Calculated properties

HoLiO2 [P2_1/c] | DFT-HSE06 | average volume per atom 12.7 Å^3/atom
Eu2IF3 [P63/mmc] | r2SCAN+rVV10 | average volume per atom 19.4 Å^3/atom
ThSe3 (thorium triselenide) [Pnma] | DFT-r2SCAN | average volume per atom 30.3 Å^3/atom
Al2Sc [P6/mmm] | DFT-r2SCAN | average volume per atom 18.2 Å^3/atom
α-mercury(I) molybdate | r2SCAN+U | average volume per atom 16.4 Å^3/atom
RhNiSi2 [Pmn2_1] | DFT-r2SCAN | average volume per atom 13.0 Å^3/atom
TcRbF5 [C2/c] | r2SCAN+rVV10 | average volume per atom 16.1 Å^3/atom
Ag2VO4 [Cmcm] | DFT-r2SCAN | average volume per atom 13.6 Å^3/atom
TiCr2NiO6 [R3] | r2SCAN+U | average volume per atom 9.9 Å^3/atom
EuBrF (europium(II) fluoride bromide) [Pnma] | DFT-r2SCAN | average volume per atom 22.7 Å^3/atom
SnCoLa [Pnma], treated as non-magnetic | DFT-PBE | average volume per atom 22.2 Å^3/atom
GaTiGe [I4_1/amd] | DFT-r2SCAN | average volume per atom 15.8 Å^3/atom
CsFe2O4 [P6322] | DFT-r2SCAN | average volume per atom 18.1 Å^3/atom
HfMoO7Te [P3m1], treated as non-magnetic | DFT-r2SCAN | average volume per atom 14.8 Å^3/atom
YCdO2Cl [P3m1] | r2SCAN+U | average volume per atom 17.0 Å^3/atom
Ca2CsCl5 [Cmcm] | r2SCAN+rVV10 | average volume per atom 35.2 Å^3/atom
CsCN (caesium cyanide) [R3m] | DFT-r2SCAN | average volume per atom 25.4 Å^3/atom
HgCu3F8 [C2/m] | DFT-r2SCAN | average volume per atom 12.6 Å^3/atom
LiYPb2 [P4/nmm] | DFT-r2SCAN | average volume per atom 25.2 Å^3/atom
MnCsF4 [P-62m] | r2SCAN+U | average volume per atom 17.5 Å^3/atom; vs observed: MnCsF4 (P4/nmm): volume 16.66 Å³/atom (diffraction)
BeTi6As2 [P-62m] | DFT-r2SCAN | average volume per atom 15.4 Å^3/atom
AlFe2Si2 [Pcca] | DFT-r2SCAN | average volume per atom 12.2 Å^3/atom
CsAlSbCl7 [P3m1] | DFT-PBE | average volume per atom 38.3 Å^3/atom
CsCu3S2 [P-3m1] | r2SCAN+rVV10 | average volume per atom 26.2 Å^3/atom